Simulation summary

Compound; Space group; System; Functional; Remark; Result; expt.
AlCu; Pm3̄m, No. 221; -; EAM (force field); -; cell volume per atom 14 Å3/atom; AlCu (C2/m): volume = 14.03 Å³/atom (diffraction)
Mn₂P₂O₇; P2₁/c, No. 14; -; LDA; not the ground state; cell volume per atom 11 Å3/atom; Mn2P2O7 (C2/m): volume = 11.45 Å³/atom (diffraction)
ordered In₀.₅Ga₀.₅Sb; P3m1, No. 156; (0001) in-plane biaxial strain of -1%; PET-OMat-S+D3(BJ) (machine-learned potential); -; cell volume per atom 31 Å3/atom; -
Cr₂S₃; R3̄, No. 148; -; MACE-MPA-0 (machine-learned potential); -; minimum optical phonon frequency ω_min at the Γ point (imaginary modes negative) 136.9 cm^-1; -
2H-SnS2; P-3m1; -; PBE+D3(BJ); -; "lattice parameter a 3.667 Å; lattice constant c 5.800 Å; crystallographic density D_x 4.494 g/cm3; mean NN distance 2.582 Å; minimum first-shell coordination distance d_min of S 2.582 Å; maximum first-shell bond length around sulfur 2.582 Å"; a = 3.639, c = 5.884 Å (CdI2 type), density = 4.5 g/cm³ (hexagonal)
Ti₄CdAlC₂; P6̄m2, No. 187; (101̄0) in-plane biaxial strain of +1.6%; PBE; -; theoretical bandgap 0.0 eV; -
tetragonal SiS₂; I4̄2d, No. 122; -; PBEsol; -; cell volume per atom 22 Å3/atom; volume = 21.34 Å³/atom (diffraction)
Co2PdNi3; P3m1; -; PBEsol; -; "lattice parameter a 2.525 Å; lattice constant c 12.20 Å; crystallographic density D_x 9.868 g/cm3; mean NN distance 2.444 Å; minimum first-shell coordination distance d_min of Pd 2.525 Å; maximum first-shell bond length around palladium 2.636 Å"; -